## Na4Cu3FeO8 [R-3m]
r2SCANh results
cell volume per atom: 10.0 Å^3/atom

## CuZn2GaS4 [I-42m]
HSE06 hybrid DFT results
theoretical smallest direct gap: 2.64 eV

## Be2ZnTe3 [Cc]
Boltzmann equation in r2SCAN+rVV10 results
off-diagonal fraction κOD/κL at 300 K (BTE, r2SCAN): 0.55 %
maximum-to-minimum directional phonon thermal conductivity ratio at 300 K from vdW-corrected r²SCAN: 1.17
κ_lat along the lowest-conductivity axis (T = 300 K, r2SCAN+rVV10): 16.7 W/mK
mean fractional phonon linewidth ⟨Γ/ω⟩ at T = 300 K from vdW-corrected r²SCAN: 0.5 %
average lattice thermal conductivity at 300 K from the Boltzmann transport equation with r2SCAN: 18.23 W/mK

## La4CoIn [F-43m]
r2SCAN+rVV10 results
theoretical E_gap: 0.00 eV

## Mg2GaPN4 [Pmn21]
r2SCAN meta-GGA results
remark: without LO-TO splitting
ω_max(Γ): 936 cm^-1

## CaAl4O7 [C2/c]
r2SCAN, quasi-harmonic to first order results
mean linear thermal expansion coefficient at 300 K from r2SCAN: 2.5 ppm/K
mean linear CTE (300–1000 K, r2SCAN): 4.1 ppm/K
average Grüneisen parameter at 300 K (r2SCAN): 0.41
constant-volume thermal pressure coefficient at 300 K from the r2SCAN functional: 0.91 MPa/K
measured: linear thermal expansion coefficient 5 10⁻⁶/K (273 to 1123 K)

## KPb4S5 [C2/m]
r2SCAN+rVV10 results
density: 6.54 g/cc
E_compound − E_competing phases: 26 meV per atom
E_coh: 3.61 eV per atom
electronic density of states at the Fermi level N(EF): 0.47 per eV per atom

## TaYBa2O6 [Fm-3m]
G0W0 with spin-orbit coupling results
theoretical E_gap: 5.45 eV
measured: band gap 4.6 eV (powder, diffuse reflectance)